DFT results

Sr2YBiO2Te3 [Cm] (+2.4% biaxial strain in the (001) plane, other dimensions held) was studied in DFT (r2SCAN), where its strain energy equals 7.420 meV/atom and its average in-plane stress (tensile positive) equals 1.730 GPa. Within vdW-DF-cx, Ga₂BPAs₂ [Imm2, orthorhombic] (under biaxial strain of +3% in the (001) plane) (remark: doubtful: the gap is so narrow that the bands may be inverted) is found to have a directionally averaged hole effective mass (harmonic mean) of 0.157 mₑ. Ru2VO6 [P42/mnm] was studied in hybrid DFT (HSE06), where its calculated electronic band gap equals 0.00 eV. Within PET-OMat-S (machine-learned potential), B20 PtAl [P2₁3, cubic] is found to have a polycrystalline P-wave velocity of 4.758 km/s, a transverse sound velocity vt of the polycrystalline aggregate of 2.438 km/s and a Debye temperature from elastic constants of 330.9 K. Within PET-OMat-S (machine-learned potential), Cu2GeSe3 [Cc] (+3.6% shear strain between [100] and [010]) is found to have a strain energy of 2.498 meV/atom and a σ_shear of 1.001 GPa. Within PET-OMAD-S (machine-learned potential), BaAu₂HfS₄ [I222, orthorhombic] is found to have a volume per atom of 24.6 A^3/atom. Within BEEF-vdW, Ti2CoMg [F-43m] (remark: doubtful) is found to have an enthalpy of formation of 0.13 eV/atom. hexagonal tungsten carbide (uniaxial [11̄00] strain of +2.4%, laterally clamped) was studied in HSEsol, where its electronic density of states near the Fermi level (within about 0.2 eV) equals 0.098 states/eV per atom, its strain energy equals 14.25 meV/atom and its axial stress under uniaxial loading (tensile positive) equals 18.37 GPa. Within hybrid DFT (HSE06), Al4InGaN2 [P-6m2] is found to have an electronic density of states near the Fermi level (within about 0.2 eV) of 0.190 states/eV per atom. Within DFT (r2SCAN), tetragonal InTe [I4/mcm] (+0.8% uniaxial strain along [001]) is found to have a volume per atom of 33.4 A^3/atom. As measured, unstrained InTe (Fm-3m) has a volume of 29.22 Å³/atom (diffraction). InGa₃BAs₅ [R3m, rhombohedral] (external pressure of 4 GPa) was studied in DFT (r2SCAN), where its volume per atom equals 21.0 A^3/atom. Within hybrid DFT (HSE06), fluorite neptunium dioxide is found to have a net magnetization of 1.00 μB/atom.